Simulation summary

- Ba3Hf2O7 (space group I4/mmm, no. 139), +1.5% biaxial strain in the (100) plane, other dimensions held: hybrid DFT (HSE06) theoretical smallest direct gap 5.270 eV
- YLuGe2O7 (space group C2, no. 5): DFT (r2SCAN) mean distance from Lu to its 6 nearest neighbours 2.216 Å, mean distance from Y to its 6 nearest neighbours 2.288 Å
- InBiTe2 (space group R-3m): DFT (PBEsol) volume 32.2 Å³ per atom
- α-V2O5 (space group Pmmn, no. 59), +3% biaxial strain in the (100) plane: optB86b-vdW theoretical band gap 1.99 eV [measured: unstrained V2O5 (Pmmn): band gap 2.1 eV]
- Zr2PSeS (space group P2/m, no. 10): HSE06+D3(BJ) volume 20.3 Å³ per atom
- Be2Mg2Se3S (space group Cm): DFT (r2SCAN) (remark: without LO-TO splitting) highest zone-center phonon frequency 514 cm⁻¹
- Rb3AuBr2 (space group Immm, no. 71): DFT (r2SCAN) formation energy -1.47 eV per atom
- ZrGeO4 (space group I41/a), +0.8% biaxial strain in the (100) plane: DFT (r2SCAN) theoretical smallest direct gap 4.700 eV
- NH4At (space group Imm2), +2% biaxial strain in the (001) plane: N12 energy relative to the unstrained cell 0.455 meV/atom, mean in-plane stress, positive in tension 0.334 GPa
- Ga3AlN4 (space group P-43m, no. 215), +1.6% uniaxial strain along [001]: DFT (r2SCAN) energy relative to the unstrained cell 1.595 meV/atom, uniaxial stress, positive in tension 3.029 GPa
- wolframite-type InNbO4: hybrid DFT (HSE06) lowest optical phonon at the zone centre (negative if imaginary) 119.0 cm⁻¹
- Au, -1.5% uniaxial strain along [001]: WC density of states within about 0.2 eV of the Fermi level 0.287 states/eV per atom, mean Fermi velocity 13.27 10⁵ m/s, Drude plasma energy (mean over directions) 8.872 eV, Drude plasma energy (in the basal plane) 8.885 eV, Drude plasma energy (along c) 8.845 eV, resistivity times mean free path, ρλ (mean over directions) 8.392 10⁻¹⁶ Ω m² [measured: unstrained Au (Fm-3m): plasma energy 8.89 eV (Drude fit to optical data), plasma energy 8.45 eV (Drude fit to optical data), plasma energy 9 eV (Drude, interband term separate)]